r2SCAN gives La2Au6Al [P-3m1] a volume of 22 Å³/atom.
In experiments on AuAgZn2 (Fm-3m), the volume is 15.60 Å³/atom (diffraction). vdW-DF-cx gives cubic AuAgZn2 [Fm-3m] a volume of 15 Å³/atom.
MEAM (force field) gives tetragonal CrFe2Ni5 [I4/mmm] (-3% (001) biaxial strain) a volume of 11 Å³/atom.
SevenNet-0 (machine-learned potential) gives orthorhombic CaB4O7 [Cmcm] a volume of 8 Å³/atom.
PBEsol predicts that rhombohedral ordered Ca2PCl0.5I0.5 [R-3m] has a volume of 27 Å³/atom.
CHGNet 0.3.0 (machine-learned potential) gives CaC4O4 [I41/amd] (+1.6% uniaxial strain along [100]) a volume of 14 Å³/atom.
r2SCAN predicts that rhombohedral NbNi4 [R-3m] has a volume of 12 Å³/atom.
PBEsol gives tetragonal Li3Mg [I4/mmm] a volume of 20 Å³/atom.
HSE06 gives cubic Bi2Ge2O7 [Fd-3m] a volume of 12 Å³/atom.
Experiment gives Sr2Bi2O2Se3 (P21/c) a volume of 24.33 Å³/atom (295 K, diffraction). MACE-MPA-0 (machine-learned potential) predicts that Sr2Bi2O2Se3 [C2/m] has a volume of 26 Å³/atom.
LDA predicts that cubic TiBi [Pm-3m] has a volume of 20 Å³/atom.
PET-MAD-S 1.6 (machine-learned potential) predicts that Sn4C2AsSe [P-6m2] has a volume of 19 Å³/atom.
PBEsol gives orthorhombic ordered InAs0.5Sb0.5 [Ima2] a volume of 31 Å³/atom.
r2SCAN predicts that In2Ga2AlSb5 [C2221] (-0.5% biaxial strain in the (001) plane) has a volume of 31 Å³/atom.
Measurements on LaPd3 (Pm-3m) find a volume of 18.89 Å³/atom (diffraction). LDA gives LaPd3 [P63/mmc] a volume of 17 Å³/atom.
r2SCAN+rVV10 predicts that Al3SbSeS2 [Cm] has a volume of 22 Å³/atom.